BaDy2Te4 (Pnma): theory against experiment

### Volume
| source | value | notes |
|---|---|---|
| r2SCAN+rVV10 | 35.11 Å³/atom | calculated |
| DFT-r2SCAN | 35.78 Å³/atom | calculated |
| experiment | 35.06 Å³/atom | diffraction |